Calculated properties

According to GGA-PBE, AlP in F-43m (on the lattice of AlAs) has a mean electronic relative permittivity of 8.584, a long-wavelength refractive index (mean over directions) of 2.930 and a birefringence (extraordinary less ordinary index) of 0.000. Measurements on unstrained AlP (F-43m) find an electronic permittivity of 7.54. Measurements on unstrained AlP (zincblende, F-43m) find a refractive index of 3 (at 500 nm). At the GGA-PBEsol level, CdZnSSe in Pmc21 (-1.2% uniaxial strain along [010]) (remark: doubtful) shows a mean electronic relative permittivity of 6.931 and a long-wavelength refractive index (mean over directions) of 2.633. According to PBE+D4, zinc-blende silver iodide ((001) in-plane biaxial strain of +3%, no out-of-plane cell relaxation) has a mean electronic relative permittivity of 4.907 and a long-wavelength refractive index (mean over directions) of 2.215. In the lab, unstrained AgI (sphalerite, F-43m) shows a refractive index of 2.22 (at 589 nm). In the lab, unstrained AgI (zinc blende, F-43m) shows an electronic permittivity of 4.72. At the GGA-PBEsol level, cubic cesium hexabromostannate (remark: doubtful) shows a mean electronic relative permittivity of 3.640 and a long-wavelength refractive index (mean over directions) of 1.908. At the GGA-PBE level, ScIn2GaN4 in P3m1 (at 7.5 GPa) (remark: doubtful) shows a mean electronic relative permittivity of 7.151 and a long-wavelength refractive index (mean over directions) of 2.674. At the r²SCAN level, thallium iodide in Fm3̄m (+1% biaxial strain parallel to (001)) shows a mean electronic relative permittivity of 4.988. Experiment gives unstrained TlI (Cmcm) an electronic permittivity of 7.7 (square of refractive index, labelled sodium D line). At the r²SCAN level, YScSi₂O₇ in C2 shows a mean electronic relative permittivity of 3.224 and a long-wavelength refractive index (mean over directions) of 1.796. According to PBE+D3(BJ), silica in I4₁/amd has a mean electronic relative permittivity of 3.264. As measured, SiO2 (phase not stated) has an electronic permittivity of 2.3 (square of refractive index).